Simulation summary

compound & symmetry & system & theory & result & experimental value \\
\hline
Cl2 F1 O1 P1 & C2/m & - & r2SCAN+rVV10 & net spin moment 0.00 μB/atom & - \\
Eu1 Li1 N1 & P42/mmc & low: 30, high: 60, field: 5 & r2SCAN+U & T(ΔS_max) 56 K & - \\
wurtzite ZnSe & - & - & DFT-r2SCAN & average volume per atom 22.8 Å³ per atom & volume 22.39 Å³/atom (diffraction) \\
Li1 Mn1 O4 Si1 & P212121 & - & DFT-r2SCAN & average volume per atom 9.9 Å³ per atom & - \\
Pb & Fm-3m & - & linear response in LDA & maximum Stoner factor 0.23 & - \\
zincblende AlN & - & density: 18, kelvin: 300, masses: electron 0.8 hole 8.53 & the equilibrium of donors and electrons & distance of the Fermi level below the conduction band edge (E_c − E_F) at 300 K 0.09 eV; fraction of dopant charge compensated by intrinsic defects 0.0 % & - \\
wurtzite ZnO & P63mc & gap: name QSGW with the vertex gap 4.046 direct_gap 4.046, wavelength: 222 & Independent particles on r2SCAN's bands & threshold energy hν for an absorption coefficient of 1 per micron 4.05 eV; static refractive index in the independent-particle approximation 1.83 & refractive index 2.029 (at 589 nm) \\
ordered In0.75Ga0.25P & P-43m & - & DFT-PBEsol & (∂E_g/∂T)_V at T ≈ 300 K (fixed cell) -0.205 meV/K; ε_∞ (PBEsol) 11.2; ε_0 (PBEsol) 14.1; average polar phonon energy (PBEsol) 42 meV & - \\
tetragonal BaTiO3 & P4mm & kelvin: 425 & dynamics in feram & Curie point calculated with the feram code 171 K & - \\
rock-salt EuS & Fm-3m & - & DFT-HSE06 & volume in HSE06 26.65 Å³ per atom; coupling of the nearest spins in HSE06 (positive if ferromagnetic) 0.870 meV; sum of one spin's couplings in HSE06 10.4 meV; Curie-Weiss temperature in HSE06 52 K & volume 26.58 Å³/atom (diffraction), Curie-Weiss temperature 19 K \\
Eu2 H2 O1 & P-3m1 & - & DFT-r2SCAN & net spin moment 2.80 μB/atom & - \\
ordered Mg0.75Zn0.25O & I4/mmm & - & DFT-r2SCAN & heat of formation -2.62 eV per atom & - \\
perovskite KNiF3 & Pm-3m & kelvin: 300 & UppASD & upper band-edge frequency ν_max of the spin-wave spectrum at 300 K 9.8 THz; upper band-edge frequency ν_max of the spin-wave spectrum at 0 K 14.6 THz; Néel temperature by the dynamics' Monte Carlo 340 K & Néel temperature 245 K (perovskite) \\
Mg1 O3 Zn2 & R3m & - & DFT-r2SCAN & net spin moment 0.00 μB/atom & - \\
Li1 Mn1 O4 P1 & Pnma & element: Li & PBEsol with each end's own U and V & average potential vs. Li metal for complete Li removal, calculated with PBEsol+U+V 4.16 V & - \\
ordered Ga0.5Al0.5N & P3m1 & - & DFT-r2SCAN & heat of formation -1.13 eV per atom & - \\
sphalerite (ZnS) & - & - & DFT-r2SCAN & heat of formation -0.98 eV per atom & formation enthalpy -206 kJ/mol (298 K, thermochemical tables) \\
Ca1 Fe1 La1 Ni1 O6 & Pc & - & DFT-r2SCAN & computed E_gap 0.22 eV & - \\
half-Heusler LiCdSb & - & - & r2SCAN+rVV10 & net spin moment 0.00 μB/atom & - \\
cubic GaSb & - & field: 1.5 & Kwant & tunneling current density 6072.4 kA/cm² & - \\
Ga4As3P & P-43m & gap: own, wavelength: 589, thickness: 500 & PBE with spin-orbit coupling, by independent particles and with the shift to r2SCAN's gap, where absorption reaches 1 per μm & E(α = 1 μm⁻¹) with SOC 1.28 eV & - \\
KNa2Bi & Fm-3m & - & HSE06, on the structure from r2SCAN+rVV10, of the electrons alone & HSE06 refractive index 3.050; optical birefringence from the HSE06 hybrid functional 0.000 & - \\
perovskite-type RbNbO3 & Amm2 & - & DFT-HSE06 & a_cubic (HSE06) 4.023 Å; lowest polar phonon frequency (HSE06) -304 cm⁻¹, negative if imaginary; HSE06 stabilization energy of the most favorable polar distortion 170 meV per formula unit; electric polarization P at the bottom of the polar well from the HSE06 hybrid functional 79.3 μC cm⁻²; HSE06 mode effective charge of the polar phonon 11.97 e & - \\
RbPdF3 & Pm-3m & - & DFT-r2SCAN & highest magnetic moment on any atom 1.22 Bohr magnetons; magnetic polarization J 0.00 T; ferromagnetic stabilization energy relative to the lowest competing magnetic order -385 meV per magnetic atom & - \\
Bi1 Na2 Rb1 & Fm-3m & - & r2SCAN+rVV10 & ρ 4.50 g/cm³; formation energy ΔE_cp relative to the most competing phases -5 meV/atom; cohesive energy 1.92 eV per atom & - \\
ordered Mg0.5Zn0.5O & P3m1 & - & DD-RSH-CAM with spin-orbit coupling & computed DD-RSH-CAM E_g(min. direct) − E_g(fundamental) 0.00 eV; range-separation parameter μ 1.37 Å⁻¹ & - \\
cubic perovskite SrNbO3 & Pm-3m & - & DFT-PBEsol & ratio of the intersite electron-transfer energy cost to the hopping-induced orbital broadening 0.62 & - \\
rutile GeO2 & - & - & DFT-r2SCAN & ρ 6.22 g/cm³; formation energy ΔE_cp relative to the most competing phases -472 meV/atom; cohesive energy 5.00 eV per atom & density 6.239 g/cm³ (α, tetragonal, 293 K), cohesive energy 340.9 kcal/mol (rutile) \\
tetragonal KNbO3 & - & - & DFT-r2SCAN & ρ 4.60 g/cm³; formation energy ΔE_cp relative to the most competing phases -93 meV/atom; cohesive energy 5.94 eV per atom & KNbO3 (rhombic, Amm2): density 4.64 g/cm³ \\
Be1 Te4 Zn3 & P-43m & - & r2SCAN, averaged at 300 K & average effective mass of holes 0.53 m_e & - \\
Eu2 H6 Mg1 & P-3m1 & - & DFT-r2SCAN & ρ 5.44 g/cm³; formation energy ΔE_cp relative to the most competing phases 7 meV/atom; cohesive energy 2.78 eV per atom & - \\
rhombohedral CsGeCl3 & R3m & - & DFT-r2SCAN & average volume per atom 32.5 Å³ per atom & - \\